Computed values

With SG4, we obtain for tetragonal MoRu2RhAl2 (space group P4mm, tetragonal) a calculated band-gap energy of 0.0 eV.
With r2SCAN, we obtain for MoAu2 (space group Immm) (on the lattice of MoPd2) a mean nearest-neighbor separation of 2.710 angstrom and an average distance from the Au site to its 12 nearest neighbors of 2.758 angstrom.
With r²SCAN+D3(BJ), we obtain for monoclinic Ta2SnTe3S3 (space group Cm, monoclinic) an average distance from the Sn site to its 10 nearest neighbors of 3.126 angstrom.
Calculations on tetragonal TaTiRh2 (space group P4/mmm, tetragonal) with TM yield a mean density of states in a window of roughly ±0.2 eV centred on EF of 1.101 states/eV per atom and an average vF of 4.059 10⁵ m/s.
Calculations on hexagonal Mo3GaC2 (space group P6_3/mmc, hexagonal) with HSE06 yield a compression modulus of 245 GPa.
Calculations on monoclinic MoReS4 (space group P2_1/m, monoclinic) (at 2 GPa) with r²SCAN+D3(BJ) yield a calculated band-gap energy of 0.0 eV.
Calculations on cubic Zn4P6N12S (space group I-43m, cubic) with B3LYP yield a calculated minimum direct band gap of 6.238 eV.
With HSE06+BSE, we obtain for Sr4SnGeO8 (space group Cmmm) an index of refraction n at a wavelength of 589 nm accounting for electron-hole attraction of 2.032.
With optB88-vdW, we obtain for Zn7S5Se2 (space group C2/m) (remark: doubtful: it includes the strain energy of another functional's geometry) an enthalpy of formation of -0.6 eV per atom.
Calculations on trigonal B3NP2 (space group P3m1, trigonal) with PBEsol yield a calculated minimum direct band gap of 0.994 eV.
Calculations on tetragonal Ba2InO3F (space group P4/nmm, tetragonal) with SevenNet-l3i5 (machine-learned potential) yield an atomic volume of 18 Å³ per atom.
Calculations on monoclinic molybdic oxide (space group Cc, monoclinic) with TPSS (remark: doubtful) yield an atomic volume of 14 Å³ per atom. Measurements on MoO3 (Pnma) find a volume of 12.69 Å³/atom (diffraction).
With PET-MAD-S 1.6 (machine-learned potential), we obtain for ScNbRuIn (space group P4mm) a compression modulus of 102 GPa.
Calculations on tetragonal BaCrS2 (space group P4/nmm, tetragonal) with mBEEF (remark: doubtful: it includes the strain energy of another functional's geometry) yield an enthalpy of formation of -1.6 eV per atom.
With DD-r²SCANH, we obtain for NaSeO4 (space group P-1) a calculated band-gap energy of 8.1 eV.
Calculations on hexagonal SrIn6Zn4 (space group P-6m2, hexagonal) with r²SCAN+rVV10+SOC yield an atomic volume of 22 Å³ per atom.